SnGeMnTe4 (space group Cm, #8) was studied in MACE-MPA-0 (machine-learned potential), where its average volume per atom equals 29.2 A^3/atom.
ZrRhPtAu (space group Pmmm) was studied in r2SCAN, where its average volume per atom equals 16.4 A^3/atom.
Sr3CaAu (space group Pm-3m, #221) was studied in MACE-MPA-0 (machine-learned potential), where its average volume per atom equals 46.9 A^3/atom.
Within HISS+SOC, ordered Cd0.2Hg0.4Zn0.4Se (space group R3m, #160) (+2.4% equibiaxial strain in (0001)) is found to have an average volume per atom of 26.9 A^3/atom.
Within PET-MAD-S 1.6 (machine-learned potential), NbAu (space group Cmme, #67) is found to have an average volume per atom of 17.8 A^3/atom.
Within LDA, Nb2H (space group C222) is found to have an average volume per atom of 12.5 A^3/atom.
SrPd2As2 (space group Fmmm, #69) was studied in PBEsol, where its average volume per atom equals 19.4 A^3/atom.
Within PBEsol, Na2SrSe2 (space group P-3m1, #164) is found to have an average volume per atom of 27.1 A^3/atom.
V4CrNi (space group P4/mmm, #123) was studied in PBEsol, where its average volume per atom equals 12.2 A^3/atom.
As measured, unstrained TiO2 (P21/c) has a volume of 8.68 Å³/atom (diffraction). Within HSE06, baddeleyite titanium dioxide (+1.5% equibiaxial strain in (001)) is found to have an average volume per atom of 9.9 A^3/atom.
Ca4OS3 (space group Pmn21, #31) was studied in r2SCAN, where its average volume per atom equals 25.2 A^3/atom.
In experiments on unstrained Ni3Sn (P63/mmc), the volume is 12.89 Å³/atom (diffraction). Within r2SCAN, hexagonal Ni3Sn (uniaxially strained by +2.4% along [1-100]) is found to have an average volume per atom of 12.7 A^3/atom.
When unstrained NiTi (P21/m) is measured, the volume is 13.64 Å³/atom (diffraction). Within HSE06, NiTi (space group P21/m, #11) (uniaxially strained by -2% along [100]) is found to have an average volume per atom of 13.3 A^3/atom.
Within PBEsol, NaAlS2 (space group R-3m, #166) is found to have an average volume per atom of 17.7 A^3/atom.
CuSi (space group Immm, #71) was studied in HSE06, where its average volume per atom equals 14.1 A^3/atom.
Within PBEsol+U, EuAgSn3 (space group I4mm) is found to have an average volume per atom of 27.0 A^3/atom.
Within MACE-MPA-0 (machine-learned potential), TaVPd2Al2 (space group P-4m2, #115) is found to have an average volume per atom of 17.7 A^3/atom.
ordered AlP0.4As0.6 (space group I-4m2, #119) was studied in r²SCAN+D4, where its average volume per atom equals 21.7 A^3/atom.
La3LuO6 (space group P3m1, #156) (at a pressure of 20 GPa) was studied in LDA, where its average volume per atom equals 13.1 A^3/atom.
Within PET-MAD-S 1.6 (machine-learned potential), zinc-blende GeC (space group F-43m) is found to have an average volume per atom of 11.9 A^3/atom.
Within PET-OMat-S (machine-learned potential), TiIrMgAl (space group F-43m, #216) is found to have an average volume per atom of 15.3 A^3/atom.
YCu4Zn2 (space group I4/mmm, #139) (+2.25% equibiaxial strain in (001)) was studied in LDA, where its average volume per atom equals 13.9 A^3/atom.
Within r2SCAN, CaZrHf2O7 (space group C2) is found to have an average volume per atom of 15.4 A^3/atom.
Within r²SCAN+D3(BJ), AsP3O4F4 (space group P1) is found to have an average volume per atom of 15.8 A^3/atom.